orthorhombic ZnGeN2 [Pna21], -1.5% biaxial strain in the (001) plane by HSE06@PBE → theoretical Eg^dir 3.328 eV; vs experiment: ZnGeN2 (Pna21): band gap 3.4 eV (vapor-liquid-solid grown, photoluminescence)
Heusler Co₂FeSi by r²SCAN → formation energy -0.44 eV per atom; vs experiment: formation enthalpy -154 kJ/mol (powder, 298 K, high-temperature direct synthesis calorimetry)
CuBr-IV [P4/nmm], +2.25% biaxial (001) strain at constant perpendicular cell length by PBE+D4 (remark: doubtful: a control may not isolate what it is meant to, or may not be quite as described) → theoretical Eg^dir 0.904 eV; vs experiment: unstrained CuBr (F-43m): band gap 3.08 eV (direct)
ReSSe [R3m] by LDA → formation energy -0.30 eV per atom
Bi₂Na₂S₃Se [Imm2], -2.4% [010] uniaxial strain by HSE06@PBE → theoretical band gap 0.98 eV
Al₂GeSiO₇ [Cm] by AM05 → theoretical band gap 3.76 eV
GeCrTe3, sheet by LDA (remark: doubtful: the gap is so narrow that the bands may be inverted) → hole effective mass (harmonic mean over directions) 0.143 m0
SnGe₃S₂Se₂ [Pm], +1.6% equibiaxial strain in (001) by rev-vdW-DF2 → longest Sn–X distance (X = first-shell neighbor) 2.769 angstrom, strain along the (001) plane normal -0.869 %
KNbO3 [P4mm], +2.25% biaxial strain in the (001) plane, other dimensions held by GGA-PBE → strain-induced change in total energy 16.07 meV atom⁻¹, avg. in-plane stress (+ = tension) 7.936 GPa
ScYBN₃ [I4mm] by GGA-PBEsol → D(E) averaged from about 0.2 eV below to about 0.2 eV above EF 0.045 states/eV per atom
Mo₃Ti₃Si₄ [Amm2] by GGA-PBEsol → formation energy -0.65 eV per atom
In₅AlAs₆ [Cm], -1% [010] uniaxial strain by PET-OMAD-S (machine-learned potential) → strain-induced change in total energy 0.643 meV atom⁻¹, uniaxial stress (+ tensile, − compressive) -0.734 GPa
rock-salt HfN [Fm-3m], -0.5% biaxial strain in the (001) plane by GGA-PBEsol → D(E) averaged from about 0.2 eV below to about 0.2 eV above EF 0.298 states/eV per atom, ⟨vF⟩ 11.00 10⁵ m/s, strain-induced change in total energy 1.373 meV atom⁻¹, avg. in-plane stress (+ = tension) -3.768 GPa
wurtzite AlSb by PBE0@PBE → theoretical Eg^dir 2.213 eV; vs experiment: AlSb (phase not stated): smallest direct gap 2.3 eV (0 K, at zone centre)
Co₂GeSi [P4/mmm], at the lattice parameters of Ru₂GeSi by SCAN → magnetic moment 0.46 μB per atom
GeSe, atomically thin sheet by HSEsol → theoretical band gap 1.21 eV
HfZrO₄ [P2₁/m] by GGA-PBEsol (remark: doubtful) → hole effective mass (harmonic mean over directions) 1.443 m0
SnWS₄ [P-6m2], -2.4% equibiaxial strain in (0001) by HSE → theoretical Eg^dir 1.950 eV
Ta₂Bi₂SrO₉ [I4/mmm], 4 GPa by GGA-PBEsol → mean atomic volume 12.9 A^3/atom; vs experiment: Ta2Bi2SrO9 (I4/mmm) at ambient pressure: volume 13.85 Å³/atom (diffraction)
Mo₃TaS₆Se₂ [Pm], +2% equibiaxial strain in (001) by r²SCAN (remark: doubtful) → D(E) averaged from about 0.4 eV below to about 0.4 eV above EF 0.231 states/eV per atom
NaHgH3 [Pm-3m] by GGA-PBEsol → formation energy 0.08 eV per atom
Au₂Sc [I4/mmm] by PET-OMat-S (machine-learned potential) → min. optical phonon freq. at Γ (imag. as negative) 87.65 cm⁻¹
AgAu₄ [R-3m] by RPBE → formation energy -0.02 eV per atom
WNbS₂Se₂ [P3m1], +1% equibiaxial strain in (0001) by r²SCAN → D(E) averaged from about 0.2 eV below to about 0.2 eV above EF 0.454 states/eV per atom